{"compound": "Nb7Pd14PtAu5", "space_group": "Cm", "method": "r2SCAN meta-GGA", "compression modulus [GPa]": 195}
{"compound": "Bi15MoAs8S12", "space_group": "P3m1", "method": "r2SCAN+rVV10", "compression modulus [GPa]": 45}
{"compound": "Ta2RuAu", "space_group": "P4/nmm", "method": "DFT (PBEsol)", "compression modulus [GPa]": 227}
{"compound": "V2Si2O8(OH)2·H2O", "space_group": "P-1", "method": "r2SCAN+U+rVV10", "compression modulus [GPa]": 29}
{"compound": "La2Sc2SnSiO", "space_group": "C2/m", "method": "r2SCAN meta-GGA", "compression modulus [GPa]": 77}
{"compound": "GdAg8CuHg14Ga8S32", "space_group": "P1", "method": "r2SCAN meta-GGA", "compression modulus [GPa]": 61}
{"compound": "AlCr2N3", "space_group": "P-3m1", "method": "r2SCAN+rVV10", "compression modulus [GPa]": 275}
{"compound": "Co5Al3Ge2", "space_group": "R-3m", "method": "r2SCAN meta-GGA", "compression modulus [GPa]": 188}
{"compound": "NaMgAuSnO4", "space_group": "P2_1/c", "method": "r2SCAN meta-GGA", "compression modulus [GPa]": 118}
{"compound": "Mn17O4(AsO6)2(AsO4)4", "space_group": "P-1", "method": "r2SCAN+U", "compression modulus [GPa]": 125}
{"compound": "silicon dioxide (SiO2)", "space_group": "C2/m", "method": "r2SCAN+rVV10", "compression modulus [GPa]": 15, "expt.": "SiO2 (rutile-type (stishovite), P42/mnm): bulk modulus = 302 GPa (ultrasonic interferometry)"}
{"compound": "niobium diantimonide (NbSb2)", "space_group": "C2/m", "method": "r2SCAN meta-GGA", "compression modulus [GPa]": 103}
{"compound": "Nb4Fe5Ni2Si", "space_group": "C2/m", "method": "r2SCAN meta-GGA", "compression modulus [GPa]": 185}
{"compound": "kesterite AZTS", "method": "r2SCAN meta-GGA", "compression modulus [GPa]": 62}
{"compound": "MgAl4GeN6", "space_group": "Pmn2_1", "method": "r2SCAN meta-GGA", "compression modulus [GPa]": 195}
{"compound": "Ba2Al9", "space_group": "Cmcm", "method": "r2SCAN meta-GGA", "compression modulus [GPa]": 55}
{"compound": "Sr8Ca8Y7Ru8O45(BO3)", "space_group": "P1", "method": "r2SCAN meta-GGA", "compression modulus [GPa]": 132}
{"compound": "Zn2Mn3O8", "space_group": "P4_332", "method": "r2SCAN+U", "compression modulus [GPa]": 160}
{"compound": "marcasite-type ruthenium diarsenide", "space_group": "Pnnm", "method": "r2SCAN meta-GGA", "compression modulus [GPa]": 163}
{"compound": "GdY7Si8O28", "space_group": "P1", "method": "r2SCAN meta-GGA", "compression modulus [GPa]": 119}
{"compound": "KNaHfGeO5", "space_group": "P2_1", "method": "r2SCAN+rVV10", "compression modulus [GPa]": 92}
{"compound": "Na2Li2MgB4", "space_group": "P-3m1", "method": "r2SCAN+rVV10", "compression modulus [GPa]": 42}
{"compound": "Si31C33", "space_group": "P-43m", "method": "r2SCAN meta-GGA", "compression modulus [GPa]": 230}
{"compound": "ZnV2O6", "space_group": "Cmce", "method": "r2SCAN meta-GGA", "compression modulus [GPa]": 50, "expt.": "ZnV2O6 (monoclinic ambient phase, C2/m): bulk modulus = 129 GPa (300 K, high-pressure synchrotron powder XRD)"}